{"formula": "HfHgS2", "sg": "R-3m", "xc": "r²SCAN", "cell volume per atom [Å³ per atom]": 26}
{"formula": "Sc3Hf2NbIr6", "sg": "Cmmm", "xc": "HSE", "cell volume per atom [Å³ per atom]": 17}
{"formula": "Ru7Rh2Ni", "sg": "P3m1", "case": "biaxially strained by -3% in the (0001) plane", "xc": "GGA-PBEsol", "cell volume per atom [Å³ per atom]": 13}
{"formula": "MgLa2", "sg": "I4/mmm", "case": "pressurized to 3 GPa", "xc": "BEEF-vdW", "cell volume per atom [Å³ per atom]": 31}
{"formula": "C16H11ClO", "sg": "P1", "case": "+2.25% axial strain in the [010] direction", "expt.": "unstrained C16H11ClO (P1): volume = 10.22 Å³/atom (100 K, diffraction)", "xc": "rVV10", "cell volume per atom [Å³ per atom]": 10}
{"formula": "Cs2CdZnF6", "sg": "Fm-3m", "xc": "r²SCAN", "cell volume per atom [Å³ per atom]": 16}
{"formula": "W3CrO12", "sg": "Cm", "case": "pressurized to 20 GPa", "xc": "PET-OMat-S (machine-learned potential)", "cell volume per atom [Å³ per atom]": 13}
{"formula": "Hg3ZnSe4", "sg": "Amm2", "case": "biaxially strained by +1.5% in the (100) plane", "xc": "PET-MAD-S 1.6 (machine-learned potential)", "cell volume per atom [Å³ per atom]": 28}
{"formula": "HfZrSiP", "sg": "P-6m2", "xc": "PET-MAD-S 1.6 (machine-learned potential)", "cell volume per atom [Å³ per atom]": 19}
{"formula": "FeZn12", "sg": "Im-3", "xc": "PET-OMat-S (machine-learned potential)", "cell volume per atom [Å³ per atom]": 15}
{"formula": "InPbSb", "sg": "R3m", "xc": "r²SCAN", "cell volume per atom [Å³ per atom]": 32}
{"formula": "Ag3Zn6Ga2BO12", "sg": "I222", "xc": "CHGNet 0.3.0 (machine-learned potential)", "cell volume per atom [Å³ per atom]": 12}
{"formula": "molybdenum hemicarbide", "sg": "I4/mcm", "xc": "HSE", "cell volume per atom [Å³ per atom]": 11}
{"formula": "SnSiGeO6", "sg": "P1", "case": "+0.8% biaxial strain in the (010) plane", "xc": "PET-MAD-S 1.6 (machine-learned potential)", "cell volume per atom [Å³ per atom]": 15}
{"formula": "Y6Au4AlGa", "sg": "Fmmm", "xc": "PET-OMat-S (machine-learned potential)", "cell volume per atom [Å³ per atom]": 23}
{"formula": "Co2Rh5Pt", "sg": "I4/mmm", "xc": "PET-OMat-S (machine-learned potential)", "cell volume per atom [Å³ per atom]": 14}
{"formula": "Mo4SnSTe9", "sg": "Cm", "xc": "rVV10", "cell volume per atom [Å³ per atom]": 28}
{"formula": "MgZnGa2Al2O8", "sg": "Imm2", "xc": "HSE", "cell volume per atom [Å³ per atom]": 10}
{"formula": "molybdenum diphosphide", "sg": "Cmc21", "case": "+0.75% axial strain in the [100] direction", "xc": "GGA-PBEsol", "cell volume per atom [Å³ per atom]": 14}
{"formula": "Mn4FePtNi4", "sg": "P4mm", "xc": "PET-OMat-S (machine-learned potential)", "remark": "doubtful: it relaxed to a cell whose proportions differ from the given one's by over 8%", "cell volume per atom [Å³ per atom]": 13}
{"formula": "C6H3I2NSe3", "sg": "P-1", "case": "+1.5% axial strain in the [010] direction", "xc": "rVV10", "cell volume per atom [Å³ per atom]": 18}
{"formula": "Nb5CoZn4", "sg": "P4/mmm", "xc": "r²SCAN", "cell volume per atom [Å³ per atom]": 16}
{"formula": "Pb3SnSe3Te", "sg": "Amm2", "xc": "PET-MAD-S 1.6 (machine-learned potential)", "cell volume per atom [Å³ per atom]": 30}
{"formula": "TiNb9", "sg": "P4/mmm", "xc": "MACE-MPA-0 (machine-learned potential)", "cell volume per atom [Å³ per atom]": 18}
{"formula": "Cs2AuIrCl6", "sg": "Fm-3m", "xc": "SevenNet-l3i5 (machine-learned potential)", "cell volume per atom [Å³ per atom]": 28}
{"formula": "Ga4AlP5", "sg": "R3m", "case": "biaxially strained by +2.4% in the (0001) plane", "xc": "r²SCAN", "cell volume per atom [Å³ per atom]": 21}
{"formula": "C5H6N2O4", "sg": "P-1", "case": "pressurized to 1.5 GPa", "expt.": "C5H6N2O4 (P-1) at ambient pressure: volume = 9.88 Å³/atom (293 K, diffraction)", "xc": "r2SCAN+D3(BJ)", "cell volume per atom [Å³ per atom]": 9}
{"formula": "Sc4C3", "sg": "I-43d", "xc": "HSE", "cell volume per atom [Å³ per atom]": 13}
{"formula": "MgPdO3", "sg": "P63/mmc", "xc": "r²SCAN", "cell volume per atom [Å³ per atom]": 16}
{"formula": "Pt2ZnGe2", "sg": "P-3m1", "case": "pressurized to 2 GPa", "xc": "PET-MAD-S 1.6 (machine-learned potential)", "remark": "doubtful: it relaxed to a cell whose proportions differ from the given one's by over 8%", "cell volume per atom [Å³ per atom]": 17}
{"formula": "C4HClN2S2", "sg": "P21/c", "expt.": "volume = 16.40 Å³/atom (100 K, diffraction)", "xc": "rVV10", "cell volume per atom [Å³ per atom]": 16}
{"formula": "C4H8N2O2Se", "sg": "P-1", "case": "+3% uniaxial strain along [010]", "xc": "r2SCAN+D3(BJ)", "cell volume per atom [Å³ per atom]": 10}